DFT results

When rock-salt InSe [Fm-3m] is calculated with r2SCAN, the volume is 25.1 Å³ per atom.
We ran r2SCAN+D3(BJ)-ATM on YAu8Al2 [C2/m] and found that its volume is 18.0 Å³ per atom.
When CaCoO (calcium cobalt oxide) [P4<sub>2</sub>/mmc, no. 131] is calculated with MACE-MPA-0 (machine-learned potential), the volume is 15.6 Å³ per atom.
We ran r2SCAN+D3(BJ)-ATM+SOC on lithium antimony hexafluoride (LiSbF<sub>6</sub>) [R-3, no. 148] and found that its volume is 12.3 Å³ per atom.
We ran LDA on Pb<sub>3</sub>ZnSTe<sub>2</sub>Se [Pm, no. 6] and found that its volume is 28.7 Å³ per atom.
We ran PBEsol on intermetallic Mg<sub>4</sub>YPt<sub>2</sub> [P4<sub>2</sub>/mnm, no. 136] and found that its volume is 19.8 Å³ per atom.
We ran PBEsol on intermetallic Mn<sub>2</sub>CoRh<sub>5</sub>Al<sub>8</sub> [I4/mmm, no. 139] and found that its volume is 12.7 Å³ per atom.
When Cu<sub>2</sub>CrS<sub>4</sub> (copper chromium sulfide) [P-42m, no. 111] is calculated with rVV10, the volume is 20.5 Å³ per atom.
We ran PBEsol on AgCu2AuSn2 [Cmcm] and found that its volume is 17.8 Å³ per atom.
We ran HSE06 on beta-potassium tetrahydridoborate and found that its volume is 12.3 Å³ per atom. Experimentally, it has a volume of 12.01 Å³/atom (diffraction).
We ran r2SCAN+SOC on LaSnSe (lanthanum tin selenide) [P4/nmm, no. 129] and found that its volume is 28.6 Å³ per atom.
We ran r2SCAN on intermetallic Ti<sub>3</sub>CuGa<sub>3</sub> [C2/m, no. 12] and found that its volume is 15.3 Å³ per atom.
We ran HSE06 on Sn2BO3Cl [P321] and found that its volume is 18.5 Å³ per atom.
We ran PBEsol on Cs2MnBr6 [Fm-3m] and found that its volume is 32.5 Å³ per atom.
When YLu<sub>7</sub>N<sub>4</sub>Bi<sub>4</sub> [I-42m, no. 121] is calculated with r2SCAN, the volume is 22.1 Å³ per atom.
When Fe<sub>2</sub>NiB<sub>2</sub> (iron nickel boride) [Immm, no. 71] is calculated with MACE-MPA-0 (machine-learned potential), the volume is 8.7 Å³ per atom.
When Ir<sub>3</sub>S<sub>2</sub>Te<sub>4</sub> [C2/m, no. 12] is calculated with SevenNet-l3i5 (machine-learned potential), the volume is 22.4 Å³ per atom.
When CaSn<sub>2</sub>S<sub>5</sub> (calcium tin sulfide) [Pmmn, no. 59] is calculated with PET-OMat-S+D3(BJ) (machine-learned potential), the volume is 26.0 Å³ per atom.
We ran r2SCAN on Ga5Ge [Cmmm] and found that its volume is 18.2 Å³ per atom.
When intermetallic IrRh<sub>2</sub>Zn [I-4m2, no. 119] is calculated with PBEsol, the volume is 13.5 Å³ per atom.
We ran HSE06 on ordered Nb<sub>0.75</sub>Ta<sub>0.25</sub>W<sub>1.5</sub>Mo<sub>0.5</sub> [Immm, no. 71] and found that its volume is 16.3 Å³ per atom.
We ran PET-OMat-S (machine-learned potential) on intermetallic MnFe<sub>2</sub>PtNi<sub>2</sub> [P4mm, no. 99] (remark: not the ground state) and found that its volume is 12.5 Å³ per atom.
When LaYBiSc<sub>3</sub>O<sub>9</sub> [Cm, no. 8] is calculated with r2SCAN, the volume is 13.3 Å³ per atom.
We ran PBEsol on FeCo4Ni7 [P-1] and found that its volume is 10.5 Å³ per atom.